Simulation summary

## MnI2 (P-3m1)
r2SCAN results
formation enthalpy: -0.83 eV atom⁻¹
measured: formation enthalpy -0.857 eV/atom (298 K)

## C15 Laves phase BaPd2 (#227)
PBE results
density: 8.82 g/cm^3
signed distance to the hull of all other phases (positive above): -152 meV/atom
atomisation energy per atom: 3.71 eV atom⁻¹
density of states at the Fermi level: 0.24 per eV per atom

## RaNi2P4 (Immm)
r2SCAN results
density: 6.16 g/cm^3
signed distance to the hull of all other phases (positive above): 6 meV/atom
atomisation energy per atom: 4.17 eV atom⁻¹
density of states at the Fermi level: 0.29 per eV per atom

## K3La5As6 (#146)
r2SCAN+rVV10 results
total magnetic moment per atom: 0.00 μ_B/atom

## K2AgNbS4 (Fddd)
r2SCAN+rVV10 results
density: 3.14 g/cm^3
signed distance to the hull of all other phases (positive above): -5 meV/atom
atomisation energy per atom: 4.17 eV atom⁻¹

## La10Co2Si5 (#97)
r2SCAN results
cell volume per atom: 27.4 A^3/atom

## AlAcSnBr8 (#82)
HSE06 results
calculated E_gap: 3.94 eV

## ZnSn2Cl6 (R3)
rev-vdW-DF2 results
total magnetic moment per atom: 0.00 μ_B/atom

## Ba2SbI (Fm-3m)
HSE06 results
calculated E_gap: 1.41 eV

## ScGaO3 (#194)
HSE06 results
cell volume per atom: 11.0 A^3/atom

## Hf4Zr2Ni3 (I4/mcm)
PBE results
K_0: 128 GPa

## NaLaCoWO6 (#4), kelvin: 600
PBEsol+DMFT on the frontier bands at 600 K, paramagnetic results
paramagnetic gap from DMFT on the frontier bands: 1.2 eV
single-axis long-lived local moment of the paramagnetic phase with the frontier bands treated in DMFT: 3 μ_B
instantaneous m_loc along one axis (DMFT, frontier bands): 2.99 μ_B

## HgAu2S2 (P212121)
r2SCAN+rVV10 results
formation enthalpy: -0.14 eV atom⁻¹

## Zr3N4 (#148)
PBE results
cell volume per atom: 18.2 A^3/atom
measured: Zr3N4 (I-43d): volume 10.94 Å³/atom (diffraction)

## NaBeN (#62)
r2SCAN results
formation enthalpy: -0.60 eV atom⁻¹

## Os2Al3 (#139)
r2SCAN results
K_0: 220 GPa

## CsMnFeTe3 (#25)
r2SCAN results
cell volume per atom: 34.7 A^3/atom

## K4ZnP2 (R-3m)
r2SCAN results
signed distance to the hull of all other phases (positive above): -75 meV/atom

## TiCo4Be2Si (#139)
r2SCAN results
calculated E_gap: 0.00 eV

## Cr6Re5C7 (#187)
r2SCAN results
total magnetic moment per atom: 0.00 μ_B/atom

## La3Ir2PtZn3 (P-62m)
r2SCAN results
formation enthalpy: -0.77 eV atom⁻¹

## Sr(OCN)2 (Fdd2)
HSE06 results
calculated E_gap: 6.43 eV

## K3Tb(PO4)2 (P21/m)
r2SCAN results
formation enthalpy: -2.84 eV atom⁻¹

## Pt4Al (#87)
PBE results
total magnetic moment per atom: 0.00 μ_B/atom

## Cs8Co2S5I3 (Cm)
r2SCAN+rVV10 results
max. atomic moment: 2.30 μ_B
μ_0M_s: 0.02 T
FM stabilisation energy against the most favourable competing order: -74 meV per magnetic atom

## HgPdF6 (#148)
HSE06 results
calculated minimum vertical gap between the valence and conduction bands: 3.65 eV

## CaPt4In2 (#140), non-spin-polarized
r2SCAN results
calculated E_gap: 0.00 eV

## Th2Ni3S2 (#11)
r2SCAN results
cell volume per atom: 18.3 A^3/atom

## KAsTeO6 (#149)
r2SCAN+rVV10 results
total magnetic moment per atom: 0.00 μ_B/atom

## TlAgTe (#11)
r2SCAN+rVV10 results
cell volume per atom: 27.6 A^3/atom
measured: TlAgTe (Pnma): volume 27.63 Å³/atom (diffraction)

## K3As7 (#11)
HSE06 results
calculated E_gap: 1.75 eV

## MgFeGe (#129), non-spin-polarized
r2SCAN results
cell volume per atom: 15.4 A^3/atom